Computed values

We ran PET-OMAD-S+D3(BJ) (machine-learned potential) on monoclinic InGaAl4N6 in #8 and found that its bulk modulus K is 188 GPa.
When tetragonal CoNi3Sn8 in #123 is calculated with SevenNet-l3i5 (machine-learned potential), the bulk modulus K is 79 GPa.
We ran SevenNet-0 (machine-learned potential) on orthorhombic LiHgPO4 in #62 and found that its bulk modulus K is 66 GPa.
When orthorhombic SnSe in #62 is calculated with r2SCAN+rVV10, the bulk modulus K is 30 GPa. As measured, it has a bulk modulus of 31.1 GPa (alpha-SnSe, GeS type, orthorhombic Pnma, synchrotron powder XRD in DAC).
When tetragonal Ba2NbTaO6 in #123 is calculated with MACE-MPA-0 (machine-learned potential), the bulk modulus K is 161 GPa.
When cubic RbHgBr3 in #221 is calculated with LDA, the bulk modulus K is 34 GPa.
When tetragonal Mg2SeS in #115 is calculated with r2SCAN+rVV10, the bulk modulus K is 57 GPa.
When tetragonal Ni2HgSi in #123 is calculated with PBE, the bulk modulus K is 135 GPa.